Calculated properties

We ran DFT (r2SCAN) on PdGaAl (P4/nmm) and found that its atomic volume is 17.2 Å3/atom.
We ran r2SCAN+U on MgFe4O5 (C2221, orthorhombic) and found that its largest atomic magnetic moment is 3.31 Bohr magnetons, its μ_0M_s is 0.00 T and its energetic preference for ferromagnetism over the lowest-lying alternative ordering is -68 meV per magnetic atom.
We ran r2SCAN+rVV10 on ScNbSe4 (P4122, tetragonal) and found that its atomic volume is 24.4 Å3/atom.
When C15 TiCr2 is calculated with DFT (r2SCAN), the atomic volume is 13.2 Å3/atom. Experiment gives TiCr2 (P63/mmc) a volume of 14.05 Å³/atom (diffraction).
We ran DFT (r2SCAN) on Mn3CoRu4 (P63/mmc, hexagonal) and found that its bulk modulus K is 192 GPa.
When Mn2Te2Se (P-1, triclinic) is calculated with r2SCAN+rVV10, the volumetric mass density is 6.18 g/cm³, the signed distance to the hull of all other phases (positive above) is 50 meV per atom, the cohesive energy of the solid is 3.50 eV atom⁻¹ and the total DOS at the Fermi energy is 0.30 per eV per atom.
We ran DFT (r2SCAN) on Ag3InHfO5 (P4mm, tetragonal) (remark: the magnetic order is undecided) and found that its largest atomic magnetic moment is 0.25 Bohr magnetons, its μ_0M_s is 0.06 T, its magnitude of the spin polarization at the Fermi level is 71 % and its energetic preference for ferromagnetism over the lowest-lying alternative ordering is 1 meV per magnetic atom.
We ran DFT (r2SCAN) on Li4MgZnO4 (I-42m, tetragonal) and found that its net magnetization is 0.00 μB per atom.
When BaZnFeF7 (P21/c, monoclinic) is calculated with r2SCAN+U (remark: the magnetic order is undecided), the largest atomic magnetic moment is 4.04 Bohr magnetons, the μ_0M_s is 0.00 T and the energetic preference for ferromagnetism over the lowest-lying alternative ordering is -1 meV per magnetic atom.
When Al2V3O6 (C2/m, monoclinic) is calculated with r2SCAN+U, the E_form is -2.62 eV atom⁻¹.
We ran DFT (r2SCAN) on Na2HgSn (P4/nmm, tetragonal) and found that its volumetric mass density is 6.07 g/cm³, its cohesive energy of the solid is 1.67 eV atom⁻¹ and its total DOS at the Fermi energy is 0.366 per eV per atom.
When Ta3O4N (C2/m) is calculated with DFT (r2SCAN), the volumetric mass density is 10.60 g/cm³, the signed distance to the hull of all other phases (positive above) is 223 meV per atom and the cohesive energy of the solid is 7.30 eV atom⁻¹.
When a (11-20) slab of ZnGe(NH3)2S3 (R3, rhombohedral) is calculated with DFT (r2SCAN), the surface energy γ is 0.15 J/m².
We ran DFT (r2SCAN) on CoAlO3 (R-3, rhombohedral) and found that its volumetric mass density is 5.22 g/cm³, its signed distance to the hull of all other phases (positive above) is 49 meV per atom and its cohesive energy of the solid is 5.64 eV atom⁻¹.
We ran r2SCAN+U on Mg3NiFe2Sc2Mo4O16 (P2/m, monoclinic) and found that its largest atomic magnetic moment is 3.76 Bohr magnetons, its μ_0M_s is 0.29 T and its energetic preference for ferromagnetism over the lowest-lying alternative ordering is -174.3 meV per magnetic atom.
We ran DFT (r2SCAN) on MgBePN3 (Cc, monoclinic) and found that its shear modulus is 130 GPa and its Young's modulus is 319 GPa.
When FeRu2 (Cmcm) is calculated with DFT (r2SCAN), the atomic volume is 13.0 Å3/atom.
We ran hybrid DFT (HSE06) on Ba2NbMoO6 (R-3m, rhombohedral) and found that its largest atomic magnetic moment is 1.42 Bohr magnetons, its μ_0M_s is 0.00 T and its energetic preference for ferromagnetism over the lowest-lying alternative ordering is -265 meV per magnetic atom.
We ran r2SCAN+rVV10 on MnRh3Sb4 (Pm, monoclinic) and found that its largest atomic magnetic moment is 3.88 Bohr magnetons, its μ_0M_s is 0.00 T, its magnitude of the spin polarization at the Fermi level is 0.00 % and its energetic preference for ferromagnetism over the lowest-lying alternative ordering is -11 meV per magnetic atom.
When C49 TiSi2 (non-spin-polarized) is calculated with DFT (r2SCAN), the atomic volume is 14.2 Å3/atom. In experiments on TiSi2 (Fddd), the volume is 14.14 Å³/atom (diffraction).
We ran DFT (r2SCAN) on NaTaWN4 (P-1, triclinic) and found that its E_form is -0.81 eV atom⁻¹.
When Sr2CuNiCoFeN4 (P2, monoclinic) is calculated with DFT (r2SCAN), the atomic volume is 13.8 Å3/atom.
We ran DFT (r2SCAN) on anti-CdI2-type Ti2O (P-3m1) and found that its shear modulus is 121 GPa and its Young's modulus is 301 GPa.
When NaAgFe2S4 (Pc, monoclinic) is calculated with hybrid DFT (HSE06), the computed energy band gap is 2.11 eV.